Calculated properties

## alpha-lithium oxide, +0.75% [001]/[110] shear strain
WC results
remark: without LO-TO splitting
highest optical phonon frequency at Γ: 541 cm-1
measured: unstrained Li2O (antifluorite, Fm-3m): highest zone-centre phonon 520 cm⁻¹ (powder, Raman spectroscopy)

## α-magnesium bismuthide in P-3m1
GGA-PBEsol results
remark: without LO-TO splitting
highest optical phonon frequency at Γ: 231 cm-1

## calcium cyanamide in R-3m, under biaxial strain of +0.75% in the (0001) plane
GGA-PBEsol results
remark: without LO-TO splitting
highest optical phonon frequency at Γ: 2079 cm-1
measured: unstrained CaCN2 (R-3m): highest zone-centre phonon 2031 cm⁻¹ (powder, IR absorption)

## beta-SrCN2 in R-3m
GGA-PBEsol results
remark: without LO-TO splitting
highest optical phonon frequency at Γ: 2045 cm-1

## sodium azide in R-3m, external pressure of 7.5 GPa
GGA-PBEsol results
remark: without LO-TO splitting
highest optical phonon frequency at Γ: 2343 cm-1

## delafossite CuRhO2
PET-OMAD-S (machine-learned potential) results
remark: without LO-TO splitting
highest optical phonon frequency at Γ: 694 cm-1

## BeZnS2 in R3m, +1% uniaxial strain parallel to [0001]
GGA-PBEsol results
remark: without LO-TO splitting
highest optical phonon frequency at Γ: 565 cm-1

## L12 Pt3Sn in Pm-3m
GGA-PBEsol results
remark: without LO-TO splitting
highest optical phonon frequency at Γ: 176 cm-1